Simulation summary

DFT-PBEsol gives spinel Ni3O4 a modulus of rigidity (Hill average) of 59.34 GPa, a Hill-averaged Young's modulus of 163.7 GPa, a C11 of 292.1 GPa, a C12 of 193.2 GPa and a C44 of 67.05 GPa.
PET-OMAD-S (machine-learned potential) predicts that Ta2CSi in Pmc21, orthorhombic (remark: doubtful: it relaxed to a cell whose proportions differ from the given one's by over 8%) has a modulus of rigidity (Hill average) of 69.36 GPa, a Hill-averaged Young's modulus of 183.1 GPa, a Poisson's ratio (Voigt–Reuss–Hill average) of 0.320, a polycrystalline longitudinal sound velocity of 4.752 km/s, a transverse wave speed cT in a polycrystalline solid of 2.446 km/s and a Debye temperature from elastic constants of 335.2 K.
DFT-r2SCAN predicts that wurtzite InN has a modulus of rigidity (Hill average) of 56.98 GPa, a Hill-averaged Young's modulus of 150.4 GPa, a C11 of 223.3 GPa, a C12 of 109.4 GPa, a C13 of 90.29 GPa and a C33 of 228.5 GPa. In experiments on it, the C12 is 104 GPa (298 K). In experiments on InN (P63mc), the C11 is 225 GPa (film, grazing-incidence inelastic x-ray scattering), the C13 is 108 GPa (film, grazing-incidence inelastic x-ray scattering) and the C33 is 265 GPa (film, grazing-incidence inelastic x-ray scattering).
SevenNet-l3i5 (machine-learned potential) gives hexagonal close-packed Al (starting from hexagonal close packing) a modulus of rigidity (Hill average) of 17.27 GPa, a Hill-averaged Young's modulus of 48.07 GPa and a total energy with respect to the face-centered cubic phase of 4.80 meV per atom. When Al (Fm-3m) is measured, the shear modulus is 26 GPa (typical value) and the Young's modulus is 70 GPa (thin rod).